r2SCAN gives orthorhombic hafnium tantalum nitride HfTaN<sub>3</sub> [Pnma] a shear elastic modulus of 149.2 GPa and an E-modulus of 381 GPa.

r2SCAN gives LaMoN3 [Cm] a shear elastic modulus of 43 GPa and an E-modulus of 114 GPa.

r2SCAN predicts that cubic molybdenum boride MoB [Fm-3m] has a shear elastic modulus of 177 GPa and an E-modulus of 440 GPa. Measurements on MoB (α, I41/amd) find a Young's modulus of 345 GPa (298 K).

r2SCAN predicts that tetragonal Al<sub>2</sub>SbAs [I-42d] has a shear elastic modulus of 38 GPa and an E-modulus of 96 GPa.

r2SCAN predicts that tetragonal intermetallic TiMn<sub>2</sub> [I4/mmm] (without spin polarization) has a shear elastic modulus of 115 GPa and an E-modulus of 295 GPa. In experiments on TiMn2 (P63/mmc), the Young's modulus is 217 GPa (micro-indentation at room temperature).

r2SCAN+rVV10 gives tetragonal Co<sub>2</sub>TeBr<sub>2</sub> [I-4m2] a shear elastic modulus of 12 GPa and an E-modulus of 31 GPa.

r2SCAN predicts that rhombohedral Ba<sub>3</sub>B<sub>2</sub>Se<sub>6</sub> [R-3c] has a shear elastic modulus of 11 GPa and an E-modulus of 30 GPa.

r2SCAN predicts that triclinic Be<sub>4</sub>AlO<sub>4</sub>N [P1] has a shear elastic modulus of 137 GPa and an E-modulus of 337 GPa.

PBEsol gives MoFeSi [Pnma] a shear elastic modulus of 106 GPa and an E-modulus of 281 GPa.

r2SCAN predicts that CoFeMg<sub>2</sub>Ge<sub>2</sub> [P-4m2] has a shear elastic modulus of 48 GPa and an E-modulus of 120 GPa.

r2SCAN predicts that cubic gallium oxide Ga<sub>2</sub>O<sub>3</sub> [Im-3m] has a shear elastic modulus of 93 GPa and an E-modulus of 233 GPa. Experimentally, Ga2O3 (C2/m) has a shear modulus of 79.9 GPa (single crystal, resonant ultrasound spectroscopy). Experimentally, Ga2O3 (β, C2/m) has a Young's modulus of 228 GPa (single crystal).

r2SCAN predicts that orthorhombic intermetallic VMn<sub>3</sub>Pd<sub>2</sub> [Cmmm] has a shear elastic modulus of 66 GPa and an E-modulus of 170 GPa.

r2SCAN predicts that trigonal intermetallic Ti<sub>4</sub>V<sub>7</sub>Al [P-3m1] has a shear elastic modulus of 63 GPa and an E-modulus of 161 GPa.

r2SCAN gives orthorhombic Ti<sub>4</sub>B<sub>2</sub>N [Pmn2<sub>1</sub>] a shear elastic modulus of 166 GPa and an E-modulus of 394 GPa.

r2SCAN+U gives KCu3Mg2Ru2O12 [Pn-3] a shear elastic modulus of 94 GPa and an E-modulus of 239 GPa.

r2SCAN+U gives orthorhombic copper gallium oxide Cu<sub>2</sub>GaO<sub>4</sub> [Imma] a shear elastic modulus of 70 GPa and an E-modulus of 186 GPa.

r2SCAN gives cubic intermetallic Fe<sub>3</sub>Pt [Pm-3n] a shear elastic modulus of 89 GPa and an E-modulus of 232 GPa.

r2SCAN+rVV10 predicts that HBO2 [P32] has a shear elastic modulus of 111 GPa and an E-modulus of 260 GPa.

r2SCAN gives NiBe3P2 [Pn-3m] a shear elastic modulus of 70 GPa and an E-modulus of 180 GPa.

r2SCAN gives triclinic yttrium zirconium oxide Y<sub>2</sub>Zr<sub>2</sub>O<sub>7</sub> [P-1] a shear elastic modulus of 74 GPa and an E-modulus of 194 GPa.

r2SCAN predicts that monoclinic AlPO<sub>4</sub> [P2<sub>1</sub>/c] has a shear elastic modulus of 80 GPa and an E-modulus of 199 GPa. When AlPO4 (berlinite, P3121) is measured, the shear modulus is 33 GPa (298 K, isotropic average, constant electric field).

PBEsol predicts that tetragonal Ba<sub>3</sub>Fe<sub>2</sub>ZrTi<sub>2</sub>Ge<sub>2</sub>N<sub>6</sub> [P4/nmm] has a shear elastic modulus of 54 GPa and an E-modulus of 142 GPa.

r2SCAN+U gives CoO(OH) [R3m] (no spin) a shear elastic modulus of 67.8 GPa and an E-modulus of 177 GPa.

r2SCAN predicts that orthorhombic intermetallic Li<sub>2</sub>BaSn [Pmmn] has a shear elastic modulus of 16 GPa and an E-modulus of 39 GPa.